First-principles data

Task: estimate the r2SCAN meta-GGA result for Fe₃AsO₄F₃ (R3).
Answer: largest local magnetic moment (spin contribution) 3.630 μB

Task: estimate the Stillinger-Weber (force field) result for ordered Hg₀.₅Zn₀.₅S (Cm) (+0.75% biaxial strain in the (010) plane).
Answer: volume 23 A^3/atom

Task: estimate the DFT (PBEsol) result for RhMnLiO₄ (Imma) (-1% uniaxial strain along [100]) (remark: doubtful: the gap is so narrow that the bands may be inverted).
Answer: harmonic mean of the directional hole effective masses 1.394 m0

Task: estimate the PBE+U result for CrRhCd₃O₆ (R3̄c).
Answer: volume 14 A^3/atom

Task: estimate the DFT (PBE) result for half-Heusler BiPtDy (remark: without LO-TO splitting).
Answer: highest optical phonon frequency at Γ 121 cm-1

Q: What does DFT (PBEsol) give for ordered MgCdSi₀.₅Ge₀.₅O₄ (Imm2)?
A: The formation energy per atom is -2.1 eV per atom.

Task: estimate the DFT (PBEsol) result for GaIn₂Sb₃ (I4̄m2).
Answer: G_H 22.55 GPa, polycrystalline Young's modulus (Hill) 57.99 GPa, elastic stiffness constant C11 78.48 GPa, elastic stiffness constant C12 21.85 GPa, elastic stiffness constant C13 34.85 GPa and elastic stiffness constant C33 66.12 GPa

Q: What does SevenNet-0 (machine-learned potential) give for NaCl-type CeSb?
A: The volume is 32 A^3/atom.

Task: estimate the DFT (PBE) result for NiWSi (Amm2).
Answer: unit-cell parameter a 7.670 Å, length of lattice vector b 4.846 Å, c-axis lattice parameter 8.096 Å, density ρ 11.95 g cm⁻³, ⟨d_NN⟩ 2.431 Å and distance from tungsten to the closest atom in its first coordination shell 2.690 Å

Task: estimate the DFT (PBEsol) result for ordered Ba₀.₅Sr₀.₅NbO₃ (Fm3̄m).
Answer: volume 13 A^3/atom

Q: What does HSE06@PBE give for ordered InSe₀.₅S₀.₅ (P3̄m1) (+1% biaxial strain in the (0001) plane, other dimensions held)?
A: The calculated min. direct gap is 1.111 eV.

Q: What does DFT (PBE) give for Mg2Zn2S3Se (Amm2) (+2% biaxial strain in the (100) plane, other dimensions held)?
A: The electron effective mass m* is 0.19 m0.

Task: estimate the DFT-LDA result for rutile HfO₂.
Answer: volume 12 A^3/atom
Experiment gives HfO2 (P21/c) a volume of 11.53 Å³/atom (diffraction).

Task: estimate the DFT (PBEsol) result for Ti₂PbBaO₆ (Pmm2).
Answer: unit-cell parameter a 3.933 Å, length of lattice vector b 7.850 Å, c-axis lattice parameter 4.099 Å, density ρ 7.036 g cm⁻³ and ⟨d_NN⟩ 2.043 Å

Q: What does r2SCAN meta-GGA give for Zn₅HgSe₆ (Pm)?
A: The harmonic mean of the directional hole effective masses is 0.273 m0.

Q: What does PET-OMat-S (machine-learned potential) give for ordered PbSe₀.₅Te₀.₅ (R3̄m) (-1% biaxial strain in the (0001) plane) (remark: without LO-TO splitting)?
A: The highest optical phonon frequency at Γ is 124 cm-1.

Task: estimate the r2SCAN meta-GGA result for CoB (Pnma) (remark: doubtful).
Answer: near-Fermi-level density of states (DOS, window half-width ≈ 0.2 eV) 0.181 states/eV per atom

Q: What does PET-MAD-S 1.6 (machine-learned potential) give for GaAlSc₂SiO₈ (Cm) (+2% biaxial strain in the (010) plane)?
A: The volume is 11 A^3/atom.

Task: estimate the DFT (PBEsol) result for B2 GaRu (on the lattice of RuAl).
Answer: ⟨d_NN⟩ 2.577 Å and Ga-site bond length averaged over the 8 nearest neighbours 2.577 Å

Q: What does r²SCAN+D3(BJ)-ATM give for shcherbinaite (V₂O₅) (at 0.5 GPa) (remark: without LO-TO splitting)?
A: The highest optical phonon frequency at Γ is 1044 cm-1.
In experiments on V2O5 (Pmmn) at ambient pressure, the highest zone-centre phonon is 992 cm⁻¹ (Raman spectroscopy).

Task: estimate the DFT (PBEsol) result for Ti₅Si₃C (P6₃/mcm).
Answer: near-Fermi-level density of states (DOS, window half-width ≈ 0.4 eV) 0.572 states/eV per atom

Q: What does r2SCAN meta-GGA give for TaTiSiGe (Pmm2)?
A: The near-Fermi-level density of states (DOS, window half-width ≈ 0.2 eV) is 0.480 states/eV per atom.

Q: What does DFT (PBEsol) give for ordered Mg₀.₆Zn₀.₄S₀.₆Se₀.₄ (R3m)?
A: The harmonic mean of the directional hole effective masses is 0.426 m0.

Q: What does DFT (PBEsol) give for PdPtK₄C₄ (P3̄m1)?
A: The formation energy per atom is 0.0 eV per atom.

Q: What does r2SCAN meta-GGA give for Si3Ge5 (P-43m)?
A: The harmonic mean of the directional hole effective masses is 0.139 m0.

Task: estimate the DFT (PBEsol) result for a sheet of GeBi2Te4 (+4% biaxial strain in its plane) (remark: doubtful).
Answer: vacuum work function 5.4 eV

Q: What does rSCAN give for InS (P63mc) (remark: doubtful: it includes the strain energy of another functional's geometry)?
A: The E − E(I4/mcm) is 173.5 meV atom⁻¹.

Task: estimate the LAK result for CaC2-type BaO₂ (+1.8% shear strain between [001] and [100]).
Answer: harmonic mean of the directional hole effective masses 2.942 m0, E(ε) − E(0) 0.493 meV atom⁻¹ and shear stress τ 0.561 GPa

Task: estimate the MACE-MPA-0 (machine-learned potential) result for Ti₂LuCsO₆ (P4/mmm).
Answer: volume 12 A^3/atom

Task: estimate the DFT (PBEsol) result for GaScO₃ (R3c) (on the lattice of ScAlO3).
Answer: ⟨d_NN⟩ 1.913 Å and Ga-site bond length averaged over the 6 nearest neighbours 1.955 Å

Task: estimate the PET-MAD-S 1.6 (machine-learned potential) result for Pd2GeSi (Pmc21) (+5.4% shear strain between [001] and [100]).
Answer: E(ε) − E(0) 9.556 meV atom⁻¹ and shear stress τ 3.666 GPa

Task: estimate the DFT (PBE) result for Hf2RuNi (P4/mmm).
Answer: volume 17 A^3/atom